{"formula": "AlMn3C", "sg": "Pm-3m", "case": "NSP calculation", "observed": "AlMn3C (Pm-3m): a = 3.869 Å (powder, X-ray diffraction)", "xc": "GGA-PBE", "a [Å]": 3.775, "D_calc [g/cc]": 6.290, "average nearest-neighbour interatomic distance [Å]": 2.044}
{"formula": "TiCu", "sg": "P-6m2", "case": "-0.8% biaxial strain in the (0001) plane", "xc": "r²SCAN", "theoretical band gap Eg [eV]": 0.00}
{"formula": "Na4TeO5", "sg": "P-1", "case": "at 8 GPa", "observed": "Na4TeO5 (P-1) at ambient pressure: volume 11.88 Å³/atom (diffraction)", "xc": "GGA-PBE", "volume per atom [Å³/atom]": 11.5}
{"formula": "TiO2-II", "sg": "Pbcn", "case": "ε_[001] = -0.5%, uniaxial", "xc": "Buckingham (force field)", "lowest Γ-point phonon frequency excluding acoustic modes (imaginary reported as negative) [1/cm]": 220.6}